Computed values

hexagonal HfB₂, uniaxially strained by -3% along [112̄0] by hybrid DFT (HSE06) -> volume 9.7 Å3/atom [observed: unstrained HfB2 (P6/mmm): volume 9.90 Å³/atom (diffraction)]
In2S3 in Cm by optPBE-vdW -> volume 24.1 Å3/atom [observed: In2S3 (R-3c): volume 21.83 Å³/atom (diffraction)]